Calculated properties

Task: estimate the HSE06 result for Pb substituting for Al in K2H2AlOF5 [Cmcm] (1 in 4).
Answer: lattice parameter a 9.933 angstrom, b-axis length 8.194 angstrom, c lattice constant 7.794 angstrom, doped-site bond distance d_avg, averaged over the 6 nearest neighbours 2.216 angstrom and relative change in volume per atom 8.962 %

Experiment gives S2 Sr1 (C2/c) a band gap of 2.47 eV (nanostructure, diffuse reflectance).
Task: estimate the PBEsol result for a neutral Sr monovacancy in S2 Sr1 [No. 15] (24-atom cell).
Answer: computed widest DOS gap near the Fermi level EF 1.149 eV and computed occupied-unoccupied gap 0.000 eV

Q: What does r2SCAN+rVV10 give for Al1 As2 Ga1 In1 Sb1 [No. 1]?
A: The computed band-gap energy is 0.8 eV.

Q: What does sX-LDA give for the (100) surface plane of O5 Ta1 V1 [No. 85] (13.6 Å film)?
A: The EA is 5.8 eV.

Q: What does MACE-MPA-0 (machine-learned potential) give for a Hf atom occupying a Zr lattice site in Al3 Zn3 Zr2 [No. 47] (1 in 8)?
A: The substitutional energy is 0.4 eV.

Task: estimate the PBEsol result for Cl substituting for O (site 3 of 3) in Ba6O5F [C2/m] (1 in 15).
Answer: DOS near EF (about ±0.4 eV) 0.214 states/eV per atom

Task: estimate the PBEsol result for Cd1 Eu1 Pb1 [No. 186].
Answer: spin polarization near the Fermi level 92.27 % and maximum spin magnetic moment on a single atom 6.887 μB

Q: What does HSE06 give for an Au atom occupying a Nb lattice site in Nb₂GaC MAX phase [No. 194] (25% Au)?
A: The DOS near EF (about ±0.4 eV) is 0.347 states/eV per atom.